DFT results

- Mg3Au2Cd (P-3m1): r²SCAN bulk modulus 76 GPa
- CoIr2 (Immm): r²SCAN (remark: the magnetic order is undecided) magnetic moment 0.54 μB/atom
- MoRu2 (C2/m): r²SCAN volume 14.2 Å³/atom
- SnGeO4 (Cmmm), (110)-oriented surface: HSE06, as a correction to r2SCAN+rVV10 (remark: from the mean of two faces 0.4 eV apart; about 0.7 eV less on a face of like energy) ionisation energy by HSE06 9.17 eV, electron affinity by HSE06 at the most stable face 6.16 eV
- BaInPb (P63/mmc): r2SCAN+rVV10 formation energy -0.67 eV/atom
- V3TcB4 (Imm2): r²SCAN magnetic moment 0.00 μB/atom
- In27P26N (F-43m): r2SCAN+rVV10 formation energy -0.33 eV/atom
- Bi4Ir6O19 (I23): r²SCAN bulk modulus 116 GPa
- BaAg2SnS4 (I222): the study of doping limits (r2SCAN, against HSE06's band edges) n-type doping limit below the conduction-band bottom 0.707 eV, p-type doping limit above the valence-band top -1.00 eV
- hcp osmium: r2SCAN+rVV10 magnetic moment 0.00 μB/atom
- TmBiO3 (R3c), (11-23)-oriented surface: r²SCAN surface energy 1.03 J/m2
- Cu2CdGeTeS3 (Cm), (11-2)-oriented surface: r2SCAN+rVV10 surface energy 0.60 J/m2
- Bi2WO6 (Pca21), (110) surface: r²SCAN (remark: perhaps lowered by a distortion) surface energy 0.67 J/m2
- Zn2SnGeP4 (I-4): a search for surface states (r2SCAN) (remark: may differ on a face or cut of like energy) calculated reach of empty surface states into the gap 0.68 eV, calculated reach of filled surface states into the gap 0.00 eV, calculated part of the gap that surface states fill 0.68 eV
- AlS (R3m), interstitial Ni: r2SCAN+rVV10, against HSE06's band edges defect's donor level, below the conduction-band bottom 1.25 eV, defect's deepest level, from the nearer band edge 0.96 eV
- CdZnS2 (P-4m2), neutral S vacancy, S-rich: HSE06 formation energy 3.03 eV
- Sc8C3N (R-3m): r2SCAN+rVV10 volume 17.1 Å³/atom
- WNiB (Pnma): r²SCAN formation energy -0.37 eV/atom
- Co10Ge3O16 (R-3m): r²SCAN (remark: the magnetic order is undecided) largest atomic moment 2.55 μB, magnetisation 0.24 T, lead of parallel spins over the best other order -44 meV per magnetic atom
- AgCd2InS4 (Cm): r2SCAN+rVV10 magnetic moment 0.00 μB/atom
- TaBSe (Cmcm): r2SCAN+rVV10 formation energy -0.55 eV/atom
- Sr3Ga2O6 (I4/mmm): G0W0@r2SCAN calculated band gap by G0W0 3.47 eV
- Th2Hg (I4/mcm), (001)-oriented surface: r²SCAN surface energy 1.06 J/m2
- SrCa3Ti4O12 (Pm), (010)-oriented surface: r²SCAN surface energy 1.15 J/m2
- Ba2CuO2Br (R-3m): derived from HSE06, and from the study of self-trapping (r2SCAN+rVV10, with the carrier's self-interaction removed), with any spin-orbit correction calculated band gap, with any spin-orbit shift, less the depth of the self-trapped hole's level 2.77 eV
- Hf5Si4 (P41212), interstitial Al: r²SCAN (remark: with one Si atom pushed out of its site, with the framework broken) binding energy of one added Al atom -2.83 eV
- PrMg2Ni9 (R-3m), (0001)-oriented surface: RPA, on RPBE's structures adsorption energy of CO in the RPA -1.54 eV
- Ba3Nd4O9 (Cc), (10-2) surface: r²SCAN surface energy 0.90 J/m2
- Y2Mo2C3 (C2/m): r²SCAN volume 14.8 Å³/atom
- monoclinic HfO2 (P21/c): HSE06 calculated band gap 5.68 eV [experiment: band gap = 5.9 eV]
- ditungsten boride (I4/mcm): r²SCAN surface energy of the lowest termination of the easiest face at the B-rich limit 2.58 J/m², work function of the lowest termination of the easiest face at the B-rich limit 4.97 eV
- samarium(III) telluride (Immm): r2SCAN+rVV10 (remark: 4f moments left out) magnetic moment 0.00 μB/atom